First-principles data

1. Na2PbCdCl6 (space group R3), +1.5% uniaxial strain along [1-100], other dimensions held: vdW-DF-cx theoretical min. direct gap 3.633 eV
2. intermetallic Co<sub>3</sub>Ag<sub>2</sub>Cu<sub>3</sub> (space group P3m1): DFT (PBEsol) bulk elastic modulus 167 GPa
3. intermetallic MgHfZrPd (space group P4mm): r2SCAN+SOC formation enthalpy -0.41 eV/atom
4. CdZn<sub>3</sub>S<sub>3</sub>Se (space group R3m): SevenNet-0 (machine-learned potential) elastic stiffness coefficient c<sub>44</sub> 19.98 GPa, VRH Poisson's ratio 0.334, longitudinal wave velocity of the polycrystalline aggregate 4.556 km s⁻¹, polycrystalline transverse sound velocity 2.277 km s⁻¹, Debye characteristic temperature from elastic data 269.5 K
5. intermetallic TiTaWRh (space group F-43m): DFT (r2SCAN) formation enthalpy -0.39 eV/atom
6. yttrium tantalum oxide Y<sub>3</sub>TaO<sub>7</sub> (space group Cmcm): BEEF-vdW theoretical min. direct gap 3.667 eV
7. LiRh2Ge (space group Fm-3m), on the lattice of LiCu2Ge: DFT (PBEsol) e-ph coupling constant 0.115, electron mean free path (EMFP) at 300 K 33.92 nm
8. Li<sub>2</sub>SiSe<sub>2</sub>S (space group Cc): hybrid DFT (HSE06) formation enthalpy -1.05 eV/atom
9. silver cadmium iridium hydride AgCdIrH<sub>6</sub> (space group F-43m), fixed NaCdIrH<sub>6</sub> cell: hybrid DFT (HSE06) average nearest-neighbor distance 1.840 Å, average distance from the Ag site to its 12 nearest neighbors 2.461 Å
10. KAuO (space group I4/mmm): AK13 average electron effective mass 0.52 m0
11. lithium cadmium phosphide LiCdP (space group P6<sub>3</sub>mc): DFT (PBEsol) formation enthalpy -0.41 eV/atom
12. HfZrSnTe6 (space group P312): DFT (r2SCAN) (remark: doubtful: it includes the strain energy of another functional's geometry) formation enthalpy -0.68 eV/atom
13. Ga5B2As4Sb3 (space group R3m): SevenNet-l3i5 (machine-learned potential) arithmetic mean of the Voigt and Reuss shear moduli 20.87 GPa, VRH-averaged elastic modulus E 56.48 GPa, elastic stiffness coefficient c<sub>11</sub> 89.27 GPa, elastic stiffness coefficient c<sub>12</sub> 52.47 GPa, elastic stiffness coefficient c<sub>13</sub> 44.68 GPa, elastic stiffness coefficient c<sub>33</sub> 116.1 GPa
14. intermetallic Ca<sub>2</sub>PdRh (space group Fm-3m): DFT (r2SCAN) electron mean free path (EMFP) at 300 K 30.88 nm
15. Ta3ZrW2 (space group P4/mmm): WC DOS near E<sub>F</sub> (about ±0.2 eV) 0.979 states/eV per atom
16. Mg<sub>2</sub>BiSbO<sub>6</sub> (space group R-3): DFT (PBEsol) (remark: without LO-TO splitting) top zone-centre optical mode 637 1/cm
17. barium zirconium titanium sulfide Ba<sub>2</sub>ZrTiS<sub>6</sub> (space group Fm-3m): hybrid DFT (HSE06) theoretical energy gap 0.74 eV
18. cesium potassium selenide CsKSe (space group F-43m): MACE-MPA-0+D3(BJ) (machine-learned potential) lowest zone-center optical phonon frequency (negative if imaginary) 81.01 1/cm
19. vanadium molybdenum nitride V<sub>2</sub>MoN<sub>3</sub> (space group R32): vdW-DF-cx DOS near E<sub>F</sub> (about ±0.4 eV) 0.407 states/eV per atom
20. intermetallic Nb<sub>3</sub>W<sub>5</sub> (space group Pmm2): r2SCAN+SOC DOS near E<sub>F</sub> (about ±0.2 eV) 0.771 states/eV per atom
21. sodium indium telluride NaInTe<sub>2</sub> (space group R-3m): PET-OMat-S (machine-learned potential) bulk elastic modulus 28 GPa
22. AlBN<sub>2</sub> (space group Pmc2<sub>1</sub>), (100) plane strained biaxially by -3.6%, remaining dimensions unchanged: hybrid DFT (HSE06) theoretical min. direct gap 6.212 eV
23. Sn4SSeTe2 (space group R3m, No. 160), +3.6% (11-20) biaxial strain, out-of-plane dimension fixed: DFT (r2SCAN) (remark: doubtful: the cells may differ in a second way, such as a distortion that only some of them made, so their differences needn't come from the stated change) average nearest-neighbor distance 2.923 Å, minimum distance from Se to its nearest neighbors 2.879 Å, longest Se bond length in the first coordination shell 3.474 Å
24. Ge<sub>4</sub>S<sub>2</sub>SeTe (space group Cm): HLE16 (remark: doubtful) ε<sub>∞</sub> (isotropic average) 22.22, long-wavelength refractive index n<sub>∞</sub> averaged over polarisation directions 4.714
25. intermetallic BaZnCd<sub>3</sub> (space group I4mm): DFT (r2SCAN) (remark: without LO-TO splitting) top zone-centre optical mode 129 1/cm
26. GeC (space group P42/mnm): DFT (PBEsol) theoretical min. direct gap 2.225 eV
27. intermetallic TaNbMoAu (space group F-43m): mBEEF average volume per atom 16.8 Å³/atom
28. calcium hafnium nitride CaHfN<sub>2</sub> (space group P4/nmm): optB88-vdW elastic stiffness coefficient c<sub>13</sub> 88.24 GPa, elastic stiffness coefficient c<sub>33</sub> 195.0 GPa, elastic stiffness coefficient c<sub>44</sub> 47.78 GPa, VRH Poisson's ratio 0.336
29. V2Al3 (space group P-1): HISS theoretical energy gap 0.00 eV
30. NbWAl (space group Fmm2): MACE-MPA-0 (machine-learned potential) bulk elastic modulus 180 GPa
31. KNbO<sub>3</sub> (potassium metaniobate) (space group Amm2), +1.6% biaxial strain parallel to (010): DFT (r2SCAN) (remark: without LO-TO splitting) top zone-centre optical mode 612 1/cm [experiment: unstrained KNbO3 (orthorhombic perovskite, Amm2): highest zone-centre phonon 601 cm⁻¹ (ceramic, Raman)]
32. GaAlB<sub>2</sub>P<sub>4</sub> (space group Pm): DFT (PBEsol) (remark: without LO-TO splitting) top zone-centre optical mode 715 1/cm